{"compound": "C₄H₅N₃S", "space_group": "P1̄", "method": "r2SCAN+rVV10", "elastic stiffness C11 [GPa]": 26.6, "elastic stiffness C12 [GPa]": 18.5, "elastic stiffness C13 [GPa]": 7.2, "elastic stiffness C22 [GPa]": 35.8, "elastic stiffness C23 [GPa]": -0.5, "elastic stiffness C33 [GPa]": 22.1}
{"compound": "TaMnNiPt", "space_group": "Pmmm", "method": "r2SCAN meta-GGA", "elastic stiffness C44 [GPa]": 140, "elastic stiffness C55 [GPa]": 149, "elastic stiffness C66 [GPa]": 158}
{"compound": "Cs₂HgSn₃S₈", "space_group": "P2₁2₁2₁", "method": "r2SCAN+rVV10", "number of electrons in occupied 5p states per Sn atom": 2.0, "number of electrons in occupied 3p states per S atom": 4.7, "S 3p-band center vs. VBM (occupied states) [eV]": -1.79}
{"compound": "Ba2GeN2", "space_group": "Cmce", "method": "r2SCAN meta-GGA", "V/N [Å³/atom]": 22.4}
{"compound": "BiGaO3", "space_group": "Pcca", "method": "r2SCAN meta-GGA", "rigidity modulus [GPa]": 43.8, "E-modulus [GPa]": 114, "transverse contraction ratio": 0.30, "ρ [g/cc]": 7.80, "incompressibility K [GPa]": 88.8, "A_U": 0.69}
{"compound": "CsMnCrF₆", "space_group": "P312", "method": "r2SCAN+U", "closest Cr–F contact distance [angstrom]": 1.92, "closest Mn–F contact distance [angstrom]": 2.13, "closest Cs–F contact distance [angstrom]": 2.98}
{"compound": "GaAl₂N₃", "space_group": "Cc", "method": "HSE06 hybrid DFT", "calculated band-gap energy [eV]": 4.56, "experiment": "GaAl2N3 (alloy, P63mc): band gap = 4.87 eV (film, optical transmittance and reflectance)"}
{"compound": "C₁₆H₃₂Cl₂Ga₂N₂O₂", "space_group": "P1̄", "method": "r2SCAN+rVV10", "V/N [Å³/atom]": 9.5}
{"compound": "Rb₂Ni₂US₄", "space_group": "C2/m", "method": "r2SCAN meta-GGA", "V/N [Å³/atom]": 22.9}
{"compound": "GdMoO₄Cl", "space_group": "C2/m", "method": "r2SCAN meta-GGA", "electron effective mass in a direction tilted 19 degrees from the a axis [m0]": 1.3, "b-axis electron effective mass [m0]": 1.6, "electron effective mass m_e* at 19° from the (001) normal [m0]": 2.1}
{"compound": "C₆H₁₂MgO₁₄P₂", "space_group": "P1̄", "method": "r2SCAN+rVV10", "average QTAIM charge of Mg [e]": 1.79, "average QTAIM charge of H [e]": 0.47, "average QTAIM charge of C [e]": 0.72, "average QTAIM charge of P [e]": 3.87, "average QTAIM charge of O [e]": -1.40}
{"compound": "La₂Pd₃AuGe₄", "space_group": "P4̄m2", "method": "r2SCAN meta-GGA", "absorptive part of the interband relative permittivity at 0.5 eV": 57, "absorptive part of the interband relative permittivity at 0.75 eV": 34, "absorptive part of the interband relative permittivity at 1 eV": 24, "absorptive part of the interband relative permittivity at 1.25 eV": 20, "absorptive part of the interband relative permittivity at 1.5 eV": 17, "absorptive part of the interband relative permittivity at 2 eV": 12}
{"compound": "Sn₄AsTe₃", "space_group": "P4/mmm", "method": "r2SCAN+rVV10", "elastic stiffness C11 [GPa]": 85.3, "elastic stiffness C12 [GPa]": 61.3, "elastic stiffness C13 [GPa]": 14.8, "elastic stiffness C33 [GPa]": 107, "elastic stiffness C44 [GPa]": 12.8, "elastic stiffness C66 [GPa]": 49.8}
{"compound": "ScMgCo₄B₄", "space_group": "P4/mmm", "method": "r2SCAN meta-GGA", "V_zz at the Sc nucleus [×10²¹ V/m²]": -4.45, "scandium electric field gradient (EFG) asymmetry parameter": 0.00, "Sc NQCC (absolute value) [MHz]": 23.7, "highest nuclear quadrupole resonance frequency of scandium [MHz]": 5.07, "V_zz at the Mg nucleus [×10²¹ V/m²]": -1.92, "magnesium electric field gradient (EFG) asymmetry parameter": 0.00}
{"compound": "Ca₂MnN₂", "space_group": "C2/m", "method": "r2SCAN meta-GGA", "largest on-site spin moment (sphere-integrated) [Bohr magnetons]": 2.07}
{"compound": "α-BaCaAlF₇", "method": "HSE06 hybrid DFT", "calculated band-gap energy [eV]": 9.50}